{"formula": "C2H12F6N6Ti", "sg": "C2/m", "xc": "vdW-DF-cx", "calculated bandgap energy [eV]": 2.91}
{"formula": "MoPSb", "sg": "Cmc21, no. 36", "case": "(100) plane strained biaxially by -2.4%", "xc": "GGA-PBEsol", "calculated bandgap energy [eV]": 0.00}
{"formula": "CdMoF6", "sg": "R-3", "xc": "HSE", "calculated bandgap energy [eV]": 2.28}
{"formula": "RbH3Cu2S2O10", "sg": "C2/m", "xc": "HSE", "remark": "not the ground state", "calculated bandgap energy [eV]": 3.82}
{"formula": "ordered Cd0.25Hg0.75Te", "sg": "I-42m, no. 121", "xc": "HSE", "calculated bandgap energy [eV]": 0.29}
{"formula": "Sr4Ga6O12S", "sg": "I-43m", "xc": "AM05", "calculated bandgap energy [eV]": 2.56}
{"formula": "SrMg2Sb2O8", "sg": "R-3, no. 148", "case": "(0001) plane strained biaxially by +1.5%", "xc": "WC", "calculated bandgap energy [eV]": 2.00}
{"formula": "C10H10O4Te2", "sg": "P-1, no. 2", "case": "at 0.5 gigapascals", "xc": "GW (G0W0 from r2SCAN)", "calculated bandgap energy [eV]": 4.53}
{"formula": "SbS2", "sg": "C2/m, no. 12", "xc": "HSE06+D3(BJ)", "calculated bandgap energy [eV]": 1.71}
{"formula": "AuIn3Bi3", "sg": "I4mm, no. 107", "xc": "HSEsol", "calculated bandgap energy [eV]": 0.00}
{"formula": "SiSe2", "sg": "P-3m1, no. 164", "xc": "M06-SX", "calculated bandgap energy [eV]": 1.29, "measured": "SiSe2 (phase not stated): band gap = 2.4 eV"}
{"formula": "Nb3In", "sg": "Pm-3n", "case": "-1% biaxial strain in the (001) plane", "xc": "DFT-LDA", "calculated bandgap energy [eV]": 0.00, "measured": "unstrained Nb3In (Pm-3n): band gap = 0 eV (a metal, no gap)"}
{"formula": "ordered W0.5Mo0.5S1.25Te0.75", "sg": "P3m1, no. 156", "xc": "HSE06+D3(BJ)", "calculated bandgap energy [eV]": 0.39}
{"formula": "In5N2As2Sb", "sg": "R3m, no. 160", "case": "+2% [0001] uniaxial strain, lateral dimensions fixed", "xc": "r²SCAN", "calculated bandgap energy [eV]": 0.00}
{"formula": "Ca3MgO", "sg": "Pm-3m, no. 221", "xc": "HSE", "calculated bandgap energy [eV]": 0.00}
{"formula": "CaGd3Cd12", "sg": "P-6m2", "xc": "r²SCAN", "calculated bandgap energy [eV]": 0.00}
{"formula": "RbMg2Zn2Bi3", "sg": "R-3m, no. 166", "xc": "r²SCAN", "calculated bandgap energy [eV]": 0.00}
{"formula": "AgIn2F7", "sg": "R-3m, no. 166", "case": "-0.75% uniaxial deformation along [0001]", "xc": "LMBJ", "calculated bandgap energy [eV]": 3.17}
{"formula": "Sr2CdSb2", "sg": "Cmc21, no. 36", "xc": "mTASK", "calculated bandgap energy [eV]": 1.68}
{"formula": "C4H10N4S2", "sg": "P21/c, no. 14", "xc": "DFT-LDA", "calculated bandgap energy [eV]": 3.22}
{"formula": "C14H4S12", "sg": "P21", "case": "-0.8% uniaxial strain along [100]", "xc": "rVV10", "remark": "doubtful: the cell isn't fully relaxed", "calculated bandgap energy [eV]": 1.06}
{"formula": "Al2SSe2", "sg": "Cc, no. 9", "xc": "HSE", "calculated bandgap energy [eV]": 3.71}
{"formula": "RbZrBr3", "sg": "P63/mmc, no. 194", "case": "lattice parameters set to RbTiBr3 values", "xc": "GGA-PBEsol", "calculated bandgap energy [eV]": 0.00}
{"formula": "Sb", "sg": "Imma", "xc": "rev-vdW-DF2", "calculated bandgap energy [eV]": 0.00, "measured": "Sb (amorphous): band gap = 0.1 eV"}
{"formula": "Pd3Zn2In", "sg": "P4/mmm, no. 123", "case": "-3.6% uniaxial deformation along [100]", "xc": "LDA+SOC", "calculated bandgap energy [eV]": 0.00}
{"formula": "Ca2MgPd4Ga3", "sg": "P-4m2, no. 115", "xc": "HSE", "calculated bandgap energy [eV]": 0.00}
{"formula": "Ni3Fe", "sg": "Pmmn, no. 59", "case": "(001) plane strained biaxially by -2%", "xc": "GAM", "calculated bandgap energy [eV]": 0.00}
{"formula": "MgMnSe2", "sg": "P-4m2, no. 115", "case": "(001) plane strained biaxially by +1%", "xc": "GW (G0W0 from r2SCAN)", "calculated bandgap energy [eV]": 2.73}
{"formula": "CIN", "sg": "R3m, no. 160", "case": "at 2 gigapascals", "xc": "DD-RSH-CAM", "calculated bandgap energy [eV]": 6.77}
{"formula": "AgInSe2", "sg": "Fdd2", "xc": "HSE", "calculated bandgap energy [eV]": 0.94, "measured": "AgInSe2 (I-42d): band gap = 1.2 eV"}
{"formula": "C26H16O2", "sg": "P21/c", "case": "+1% biaxial strain in the (010) plane", "xc": "OFR2", "calculated bandgap energy [eV]": 1.89}
{"formula": "GaBP2", "sg": "Aem2, no. 39", "xc": "r²SCAN", "calculated bandgap energy [eV]": 0.24}